DFT results

compound	space group	system	method	result	observed
brunogeierite (GeFe$_2$O$_4$)	-	-	PBEsol	volume 10.4 Å³/atom	volume = 10.63 Å³/atom (diffraction)
CdHgSeTe	#156	-1.5% uniaxial strain along [0001]	PET-OMAD-S (machine-learned potential)	lowest optical phonon at the zone centre (negative if imaginary) 18.01 cm⁻¹	-
alpha-MoTe$_2$	-	-1% biaxial strain in the (0001) plane	rev-vdW-DF2	computed band gap 0.71 eV	unstrained MoTe2 (P63/mmc): band gap = 0.94 eV (room-temperature photoluminescence)
SnZnS$_2$	-	ultrathin sheet, on the lattice of SnZnSe2	r2SCAN	hole mass (harmonic mean over directions) 1.296 m_e	-